{"formula": "Mn2O3", "sg": "R-3, rhombohedral", "xc": "r²SCAN", "calculated least direct gap [eV]": 1.07, "expt.": "Mn2O3 (ζ, perovskite, P-1): band gap 0.45 eV (direct)"}
{"formula": "CoTb2BaO5", "sg": "Immm, orthorhombic", "xc": "r2SCAN, at 300 K with vibrations", "volume at 300 K with vibrations by r2SCAN [Å³ per atom]": 14.06}
{"formula": "SrS2C2N2", "sg": "Pnnm, orthorhombic", "xc": "PBEsol, of the electrons alone, at long wavelengths", "refractive index": 1.842, "birefringence": 0.579}
{"formula": "Yb2O2(CN2)", "sg": "P-3m1", "xc": "r²SCAN", "density [g/cm³]": 7.50, "energy above competing phases [meV/atom]": -44, "cohesive energy [eV/atom]": 5.93}
{"formula": "HgYNaS3", "sg": "P21/m, monoclinic", "xc": "HSE06", "calculated least direct gap [eV]": 3.56}
{"formula": "Bi2Sb", "sg": "P-3m1, trigonal", "xc": "r²SCAN", "share of sunlight that a flat surface absorbs [%]": 3, "plasmonic quality −ε1/ε2 at 250 nm": 3.49, "reflectance at 250 nm [%]": 76, "transmittance of daylight through a film 10 nm thick [%]": 27, "contrast of the reflectance between polarisations at 250 nm [points]": 4}
{"formula": "UB2O6", "sg": "C2/c, monoclinic", "xc": "r2SCAN+rVV10", "density [g/cm³]": 5.27, "energy above competing phases [meV/atom]": -12, "cohesive energy [eV/atom]": 6.85, "expt.": "density 5.1 g/cm³ (calculated from X-ray cell, X-ray diffraction)"}
{"formula": "monoclinic NaSbS2", "sg": "C2/c", "xc": "r2SCAN+rVV10", "change of the mean refractive index with pressure [10⁻³ per GPa]": 98.55, "largest stress-optic coefficient [per TPa]": 118.8, "largest acousto-optic figure of merit for longitudinal sound [10⁻¹⁵ s³/kg]": 635.88, "largest Brillouin figure n⁷p²/ρv [10⁻⁹ m² s/kg]": 20481.2}
{"formula": "TlAsSe2", "sg": "R-3m, rhombohedral", "xc": "r2SCAN+rVV10", "volume [Å³ per atom]": 25, "expt.": "TlAsSe2 (P21/c): volume 27.29 Å³/atom (293 K, diffraction)"}
{"formula": "Sn2InCl5", "sg": "I4/mcm, tetragonal", "xc": "HSE06", "calculated least direct gap [eV]": 3.51}
{"formula": "ThC2", "sg": "I4/mmm", "xc": "vdW-DF3-opt2", "magnetic moment [μB per atom]": 0.0}
{"formula": "CaLi2SiO4", "sg": "Cm, monoclinic", "xc": "r²SCAN", "volume [Å³ per atom]": 11, "expt.": "CaLi2SiO4 (I-42m): volume 10.33 Å³/atom (diffraction)"}
{"formula": "ordered Ge0.5Si0.5Se2", "sg": "I-4, tetragonal", "xc": "r2SCAN+rVV10", "formation energy [eV per atom]": -0.4}
{"formula": "AuBaHSe", "sg": "R3m, rhombohedral", "xc": "HSE06", "magnetic moment [μB per atom]": 0.0}
{"formula": "Ga2Mg", "sg": "Imma, orthorhombic", "xc": "r²SCAN", "volume [Å³ per atom]": 18, "expt.": "Ga2Mg (P63/mmc): volume 19.01 Å³/atom (diffraction)"}
{"formula": "InScOBr2", "sg": "Cmcm, orthorhombic", "xc": "r2SCAN+rVV10", "density [g/cm³]": 4.42, "energy above competing phases [meV/atom]": 114, "cohesive energy [eV/atom]": 4.56}